HSE06 run on cerium(IV) oxide [P42/mnm, tetragonal] finished: computed band gap = 4.08 eV [experiment: CeO2 (Fm-3m): band gap = 3.19 eV]
HSE06@PBE run on KLaC2O6 [Cm, monoclinic], +1.5% biaxial strain in the (001) plane (remark: doubtful) finished: computed band gap = 7.68 eV
HSE06 run on CdMnTe2 [R3m, rhombohedral] (remark: not the ground state) finished: largest spin moment on one atom = 4.526 μB
AM05 run on CdMnO2 [R-3m, rhombohedral], +2.4% biaxial strain in the (0001) plane, other dimensions held finished: mean Fermi velocity = 2.413 10⁵ m/s, largest spin moment on one atom = 4.164 μB
PBEsol run on ZrGeSi2O8 [I-4, tetragonal] finished: volume = 9.4 Å³ per atom
LDA run on LiZnSb [P63mc], +2.4% uniaxial strain along [010], other dimensions held finished: mean distance to the nearest neighbour = 2.689 Å, shortest distance from Sb to its first shell of neighbours = 2.652 Å, longest distance from Sb to its first shell of neighbours = 3.259 Å
PBE+D3(BJ) run on silicon(IV) sulfide [P6222, hexagonal] finished: lowest optical phonon at the zone centre (negative if imaginary) = -73.61 cm⁻¹
PET-OMAD-S (machine-learned potential) run on SbPO5 [C2/c], +2.4% shear strain between [010] and [100] finished: energy relative to the unstrained cell = 1.080 meV/atom, shear stress = 1.126 GPa
PBEsol run on SnSi4C5 [R3m] finished: mean electron mass = 0.34 electron masses
r²SCAN run on HfZr3N4 [C2/m, monoclinic], +0.8% uniaxial strain along [010] finished: density of states within about 0.2 eV of the Fermi level = 0.305 states/eV per atom, energy relative to the unstrained cell = 0.853 meV/atom, uniaxial stress, positive in tension = 2.922 GPa
rigid-ion Morse (force field) run on Sr2ZrSnO6 [Amm2, orthorhombic] (remark: doubtful) finished: lowest optical phonon at the zone centre (negative if imaginary) = 81.07 cm⁻¹
PBE run on W4GeSi7 [Pm, monoclinic], +0.8% biaxial strain in the (001) plane finished: longest distance from Ge to its first shell of neighbours = 2.696 Å, strain normal to the (001) plane = -0.278 %
PBE run on HInO2 [Pmn21] (remark: doubtful: it includes the strain energy of another functional's geometry) finished: energy of formation = -1.36 eV per atom
PBE run on Pb2TiHfO6 [Pmm2] finished: density = 8.691 g/cm³, mean distance to the nearest neighbour = 2.048 Å, lattice constant a = 4.049 Å, lattice constant b = 7.998 Å, lattice constant c = 4.347 Å, mean distance from the Hf site to its 6 nearest neighbours = 2.113 Å
r²SCAN run on hafnium disilicide [Fm-3m, cubic] finished: volume = 20.2 Å³ per atom [experiment: HfSi2 (Cmcm): volume = 16.23 Å³/atom (diffraction)]
PBEsol run on LiAgTa2O6 [R32, rhombohedral], +3% biaxial strain in the (0001) plane finished: lattice constant a = 5.510 Å, lattice constant c = 13.44 Å, density = 8.078 g/cm³, mean distance to the nearest neighbour = 2.058 Å, shortest distance from Ag to its first shell of neighbours = 2.366 Å, longest distance from Ag to its first shell of neighbours = 2.366 Å
r²SCAN run on HfZr3S8 [P-43m] finished: computed band gap = 1.28 eV
PBE+D3(BJ) run on YTaIBr7 [P1, triclinic] finished: density = 4.719 g/cm³, mean distance to the nearest neighbour = 2.577 Å, lattice constant a = 6.681 Å, lattice constant b = 6.756 Å, lattice constant c = 7.789 Å, mean distance from the I site to its first shell of neighbours = 2.735 Å
PET-OMat-S (machine-learned potential) run on TiP-type zirconium monoarsenide finished: volume = 20.6 Å³ per atom [experiment: volume = 20.16 Å³/atom (diffraction)]
PET-OMat-S (machine-learned potential) run on Mn2Fe2CoNi3 [P4mm], +3% biaxial strain in the (001) plane finished: volume = 11.4 Å³ per atom
r²SCAN run on BaSb2Te4, two-dimensional (2D) nanosheet finished: electron affinity = 4.55 eV
GW (G0W0 from PBE) run on KH2PO3Te [Cm, monoclinic] finished: computed band gap = 5.32 eV
PBE run on CrAsP4 [Pna21, orthorhombic] finished: net moment = 0.11 μB per atom
SevenNet-l3i5 (machine-learned potential) run on B1 carborundum finished: volume = 8.3 Å³ per atom [experiment: SiC (R3m): volume = 10.33 Å³/atom (diffraction)]
PBE+D3(BJ) run on CuGaSTe [I212121], -0.8% biaxial strain in the (010) plane (remark: doubtful: the gap is so narrow that the bands may be inverted) finished: mean electron mass = 0.06 electron masses
LDA run on MnFe3B4 [Pm, monoclinic], -1% biaxial strain in the (001) plane finished: density of states within about 0.2 eV of the Fermi level = 0.655 states/eV per atom, spin polarisation near the Fermi level = -66.83 %, largest spin moment on one atom = 1.543 μB
PET-OMat-S (machine-learned potential) run on Li2BiSbO6 [P4/m, tetragonal] (remark: without LO-TO splitting) finished: top optical phonon = 753 cm⁻¹
PBEsol run on fcc La [Fm-3m] finished: volume = 33.5 Å³ per atom [experiment: volume = 37.13 Å³/atom (diffraction)]
RPBE run on lead zirconium oxide [Amm2, orthorhombic], -1.5% biaxial strain in the (100) plane finished: volume = 15.1 Å³ per atom [experiment: unstrained PbZrO3 (Amm2): volume = 14.36 Å³/atom (diffraction)]
PET-OMat-S+D3(BJ) (machine-learned potential) run on ZrGe5N8 [R-3m, rhombohedral] (remark: without LO-TO splitting) finished: top optical phonon = 821 cm⁻¹
PET-OMat-S (machine-learned potential) run on In3AlB2N6 [P31m] finished: volume = 11.5 Å³ per atom
PBEsol run on SnAl6 [C2/m] finished: density = 3.723 g/cm³, mean distance to the nearest neighbour = 2.847 Å, lattice constant a = 9.401 Å, lattice constant b = 2.969 Å, lattice constant c = 9.002 Å, β of the conventional cell = 95.04 °